DFT results

We ran r²SCAN on the lanthanum tantalum niobium oxide La2TaNbO8 (P2) (+1% uniaxial strain along [001]) and found that its volume per atom is 13.8 Å3/atom.
We ran HSE03 on BiSb3Se3Te3 (Cm) and found that its theoretical bandgap energy is 0.26 eV.
When the niobium molybdenum carbide Nb3Mo3C4 (P4mm) (at 2.5 GPa) is calculated with GGA-PBEsol, the volume per atom is 11.9 Å3/atom.
We ran revPBE on NaLuS2 (R-3m) and found that its theoretical Eg (direct) is 3.312 eV.
We ran GGA-PBEsol on Ga6N5P (Cm) (+4.5% uniaxial strain along [010], other dimensions held) and found that its theoretical bandgap energy is 0.00 eV.
We ran GGA-PBEsol on the strontium zirconium titanium oxide Sr2ZrTiO6 (P4mm) and found that its volume per atom is 13.1 Å3/atom.
We ran PBE+D3 on Te3O4 (Pmmm) (at 8 GPa) and found that its theoretical bandgap energy is 0.33 eV.
We ran GGA-PBE on Hg3B2Ge3C2 (P-6m2) (remark: doubtful) and found that its electronic DOS in a window of about ±0.2 eV centered on the Fermi energy is 0.310 states/eV per atom.
When 2H-PbI2 is calculated with r²SCAN+rVV10, the volume per atom is 42.6 Å3/atom. Experiment gives it a volume of 41.79 Å³/atom (diffraction).
We ran MACE-MPA-0 (machine-learned potential) on Ga2PAs (Cm) (+0.8% uniaxial strain along [001]) and found that its volume per atom is 22.4 Å3/atom.
When IrAgCuAl9 intermetallic (P4mm) is calculated with GGA-PBEsol, the volume per atom is 15.2 Å3/atom.
We ran GGA-PBEsol on the strontium scandium lead oxide SrSc2PbO6 (P4/mmm) and found that its volume per atom is 13.7 Å3/atom.
We ran PBE+D3 on CaMgCl4 (C2/m) (+1% uniaxial strain along [010]) and found that its strain energy is 0.341 meV per atom and its stress along the uniaxial loading direction (positive for tension) is 0.440 GPa.
When Ta2Nb2As4SbP3 (Cm) (-1% biaxial strain in the (010) plane) is calculated with SevenNet-l3i5 (machine-learned potential), the strain energy is 2.672 meV per atom and the average in-plane normal stress (+ tensile, − compressive) is -2.389 GPa.
When the magnesium tin oxide MgSnO3 (C2/m) is calculated with PBE0, the theoretical Eg (direct) is 4.439 eV.
We ran GGA-PBEsol on In2Ge2O7 (Fd-3m) and found that its me* is 0.16 m0.